First-principles data

[PW91] rhombohedral LiYTe2 in R-3m, No. 166: harmonic mean of the directional hole effective masses = 0.370 m_e
[PBE] B6Sb in R-3m: harmonic mean of the directional hole effective masses = 0.527 m_e
[PBE] orthorhombic ZrNiGe2 in Pmn21, No. 31, biaxial ε∥ = +1.5%, (001) plane: volume per atom = 16.9 A^3/atom
[PBEsol] rock-salt InN in Fm-3m, at 3 GPa (remark: doubtful: the gap is so narrow that the bands may be crossed or inverted): computed E_gap = 0.11 eV [expt.: InN (P63mc) at ambient pressure: band gap = 0.7 eV (approximate)]
[r2SCAN] tetragonal ordered AlP0.6As0.4 in I-4m2, No. 119, (110) biaxial strain, ε∥ = -2.25%, ε⊥ = 0: low-frequency dielectric constant = 9.5
[GFN1-xTB (tight binding)] titanium(IV) oxide(B), [010] axis strained uniaxially by +2%: computed direct gap Eg,dir = 2.100 eV [expt.: unstrained TiO2 (anatase, I41/amd): smallest direct gap = 3.98 eV (experiment quoted from earlier work)]
[PET-OMat-S (machine-learned potential)] hexagonal Au2In in P63/mmc, No. 194: volume per atom = 19.8 A^3/atom
[LDA] tetragonal MoCoCuAl6 in I4mm, No. 107: volume per atom = 15.7 A^3/atom
[PBEsol] monoclinic FeCo3Ni in Cm, No. 8, biaxial ε∥ = -0.75%, (001) plane: volume per atom = 10.5 A^3/atom
[EAM (force field)] tetragonal Al2Cu in P4/mmm, No. 123, 9 GPa: volume per atom = 14.6 A^3/atom [expt.: Al2Cu (I4/mcm) at ambient pressure: volume = 14.96 Å³/atom (diffraction)]
[MACE-MPA-0 (machine-learned potential)] monoclinic IrPdGeSi in Pm, No. 6, biaxial ε∥ = +1.2%, (100) plane: ΔE vs. the undeformed cell = 3.671 meV atom⁻¹, average in-plane normal stress (+ tensile, − compressive) = 3.120 GPa
[r2SCAN] hexagonal YCd2InO5 in P63/mmc, No. 194: conduction-band effective mass = 0.26 m_e
[PBEsol] orthorhombic ordered CsPbBr1.5I1.5 in Cmmm, No. 65: harmonic mean of the directional hole effective masses = 0.150 m_e, polycrystalline shear modulus in the Voigt-Reuss-Hill approximation = 7.10 GPa, VRH Young's modulus = 18.81 GPa, Hill-averaged Poisson ratio = 0.325, longitudinal wave velocity of the polycrystalline aggregate = 2.383 km s⁻¹
[LDA] orthorhombic TiSnSe4 in Imma, No. 74: computed E_gap = 0.00 eV
[PBE] cubic SiC7 in P-43m, No. 215: crystal density = 3.358 g/cm3, mean distance to the closest neighbouring atom = 1.635 angstrom, lattice parameter a = 3.814 angstrom, mean distance between the carbon site and the 4 closest atoms = 1.638 angstrom
[PBE+D3(BJ)] hexagonal NbSeTe in P63mc, No. 186: bulk modulus B0 = 46 GPa
[PBEsol] monoclinic Pt3Fe in C2/m, No. 12 (remark: not the ground state): computed E_gap = 0.00 eV
[PBEsol] trigonal tin(IV) oxide in P3121, No. 152, (10-10) biaxial strain, ε∥ = +1%, ε⊥ = 0: conduction-band effective mass = 0.33 m_e [expt.: unstrained SnO2 (P42/mnm): electron mass = 0.3 m_e (density-of-states)]
[PBEsol] B2 HfCo in Pm-3m, at 4 GPa (remark: not the ground state; doubtful): net magnetic moment μ = 0.31 μB per atom
[SCAN] LiGaS2 in R-3m: ΔEf = -1.04 eV atom⁻¹
[PBE] α-Ti3C2Al: ΔEf = -0.83 eV atom⁻¹
[rVV10] CdCl2-type CoCl2 in R-3m, +1.6% uniaxial strain along [11-20], other dimensions held: maximum site-projected spin moment = 2.508 μB, ΔE vs. the undeformed cell = 1.149 meV atom⁻¹, tension-positive uniaxial stress = 1.089 GPa [expt.: unstrained CoCl2 (R-3m): ordered moment = 3 μB (for Co, by neutron diffraction)]
[PBE] tetragonal TiTaO4 in P-4m2, No. 115, at the lattice parameters of ScTaO4: mean distance to the closest neighbouring atom = 1.986 angstrom, mean distance between the titanium site and the 4 closest atoms = 2.002 angstrom
[vdW-DF-cx] antifluorite dipotassium sulfide (remark: without LO-TO splitting): highest optical phonon frequency at Γ = 168 cm-1